HSEsol run on indium gallium zinc oxide (R3m, #160), +2% biaxial strain parallel to (0001) finished: calculated energy band gap = 2.84 eV; vs lab value: unstrained InGaZnO4 (R-3m): band gap 3.27 eV (powder, optical gap)
HSE06 run on ordered Hf₀.₇₅Zr₀.₂₅SeTe, ultrathin sheet, under an in-plane biaxial strain of +3% (remark: doubtful) finished: CBM depth below vacuum = 4.55 eV
vdW-DF-C09 run on monoclinic disilver carbonate, +3% biaxial strain parallel to (100) finished: strain energy = 8.582 meV/atom, average in-plane stress (σxx + σyy)/2 (tensile > 0) = 3.813 GPa
LDA run on TaWSe3Te (P3m1) finished: calculated energy band gap = 0.00 eV
PBE run on K2TaNbO6 (P4/mmm) finished: calculated energy band gap = 1.56 eV; vs lab value: KTa0.5Nb0.5O3 (alloy): band gap 3.6 eV
PET-OMat-S (machine-learned potential) run on ordered Hg₀.₅Zn₀.₅Se₀.₅Te₀.₅ (Amm2, #38) finished: E_form = -0.15 eV/atom
PBEsol run on sodium manganese vanadium oxide Na₂Mn₃VO₈ (R3̄m, #166) finished: atomic volume = 10.7 Å^3/atom
LDA (VWN) run on nickel monoaluminide (C2/m, #12), ε_biax = +2% in the (010) plane, all other strains zero finished: density of states within about 0.2 eV of the Fermi energy = 0.534 states/eV per atom
PBEsol run on bcc Fe (Im-3m) finished: density of states within about 0.2 eV of the Fermi energy = 0.928 states/eV per atom, mean Fermi speed = 4.068 10⁵ m/s, spin polarisation of the electronic states near the Fermi level = 47.64 %, arithmetic mean of the Voigt and Reuss shear moduli = 99.84 GPa, Hill-averaged Young's modulus = 260.5 GPa, C11 = 320.6 GPa; vs lab value: shear modulus 82 GPa (polycrystal, electrolytic), Young's modulus 211.4 GPa (293 K, soft iron), C11 237 GPa (α, bcc, single crystal, 298 K)
PET-OMAD-S+D3(BJ) (machine-learned potential) run on gallium monosulfide (R3m, #160) finished: atomic volume = 20.1 Å^3/atom; vs lab value: GaS (P63/mmc): volume 21.57 Å³/atom (diffraction)
r2SCAN+D4 run on beta-anhydrous magnesium chloride (P3̄m1, #164) finished: atomic volume = 22.2 Å^3/atom; vs lab value: volume 22.68 Å³/atom (diffraction)
r2SCAN run on LiBiO2 (R-3m) finished: calculated direct gap Eg,dir = 1.837 eV